DFT results

Formula, Space group, Case, Theory, Remark, Result, experiment
MoV2TaSe6, No. 146, "+2.25% (0001) biaxial strain, out-of-plane dimension fixed", revTPSS, doubtful, max. atomic spin moment ms 2.133 μB, -
Ni3PdCo2, No. 156, -, EAM (force field), -, stiffness matrix element C44 56.02 GPa; ν (Hill average) 0.333; longitudinal wave velocity of the polycrystalline aggregate 5.217 km s⁻¹; transverse acoustic velocity vT in polycrystalline form 2.612 km s⁻¹; Debye temperature from elastic wave velocities 383.2 K, -
Re2SSe3, No. 156, -, PET-OMat-S (machine-learned potential), doubtful: it includes the strain energy of another functional's geometry, enthalpy of formation -0.12 eV/atom, -
ZrHfSe4, -, "sheet, uniaxially strained by +3% along a shortest lattice vector, transverse dimensions unchanged", DFT (LDA), -, mean nearest-neighbor separation 2.640 Å; thickness t measured between outermost atomic centres 3.081 Å; d_min(Se–first shell) 2.629 Å; d_max from Se to its first coordination shell 2.668 Å, -
NbWP2Br2, No. 187, -, rev-vdW-DF2, -, average volume per atom 19.4 Å³ per atom, -
LiNbO3-type manganese metastannate, -, -, DFT-PBEsol, -, lattice parameter a 5.368 Å; lattice parameter c 14.09 Å; calculated density 6.282 g/cm^3; mean nearest-neighbor separation 2.062 Å; d_min(Sn–first shell) 2.061 Å; d_max from Sn to its first coordination shell 2.136 Å, -
CaLiP, No. 189, -, DFT-PBEsol, -, me* 0.35 m_e, -
Al5CuNi3Ru, No. 99, +3.6% [100]/[001] shear strain, rev-vdW-DF2, -, DOS within ~0.2 eV of EF 0.327 states/eV per atom; strain-induced change in total energy 5.030 meV atom⁻¹; τ 3.653 GPa, -
As2Sb2S3Te3, No. 8, -, DFT (LDA), doubtful: the gap is so narrow that the bands may be inverted, harmonic mean of the directional hole effective masses 0.501 m_e, -
sodium bismuth disulfide, No. 166, -, DFT (LDA), -, calculated band gap Eg 1.33 eV, "NaBiS2 (alloy, Fm-3m): band gap 1.4 eV (nanostructure, optical absorption)"
Te4Se5, P1, P1 order with 89% unlike pairs, PET-OMAD-S (machine-learned potential), -, enthalpy of formation -0.01 eV/atom, -
TiHf2O6, No. 139, -, DFT-r2SCAN, doubtful: it includes the strain energy of another functional's geometry, enthalpy of formation -3.57 eV/atom, -
Ca3Hf3Al2C2, P-4m2, +1% uniaxial strain along [110], MACE-MPA-0 (machine-learned potential), -, strain-induced change in total energy 0.964 meV atom⁻¹; tension-positive uniaxial stress 1.511 GPa, -
In4S3Se3, No. 10, "+3% (001) biaxial strain, out-of-plane dimension fixed", HSE06+D3(BJ)-ATM, -, calculated minimum direct band gap 1.041 eV, -
MoW3, Fm-3m, -, MACE-MPA-0 (machine-learned potential), -, wavenumber of the lowest-lying optical phonon at the Brillouin zone centre (negative if imaginary) 172.9 1/cm, -
silver metaniobate, No. 63, -0.5% uniaxial deformation along [001], PET-OMAD-S (machine-learned potential), -, strain-induced change in total energy 0.268 meV atom⁻¹; tension-positive uniaxial stress -1.451 GPa, -
TlInV2O6, R-3, R-3 order with 100% unlike pairs, DFT-PBEsol, doubtful, me* 8.89 m_e, -
Co6TaTi, No. 123, -, PET-OMat-S (machine-learned potential), -, enthalpy of formation -0.25 eV/atom, -
In2NSb, No. 160, -1.5% uniaxial deformation along [11-20], DFT-PBE, -, DOS within ~0.2 eV of EF 0.316 states/eV per atom, -
ScKO2, No. 141, -, DFT (LDA), doubtful: it includes the strain energy of another functional's geometry, enthalpy of formation -2.77 eV/atom, -
SnSi2Ge3, I-4m2, -, DFT-r2SCAN, -, calculated band gap Eg 0.42 eV, -
LaBa2SbO6, No. 148, +2.25% [1-100]/[11-20] shear strain, DFT-PBEsol, doubtful, harmonic mean of the directional hole effective masses 6.267 m_e, -
InIrPt2, No. 123, -, DFT-PBEsol, -, stiffness matrix element C13 195.2 GPa; stiffness matrix element C33 347.6 GPa; stiffness matrix element C44 120.6 GPa; Drude plasma energy ħω_p averaged over directions 5.781 eV; free-carrier plasma energy in the ab plane 5.997 eV; intraband plasma frequency ωp (E ∥ c) 5.323 eV, -
WHfN2, No. 187, "(0001) biaxial strain, ε = +3%", optB88-vdW, -, calculated band gap Eg 0.00 eV, -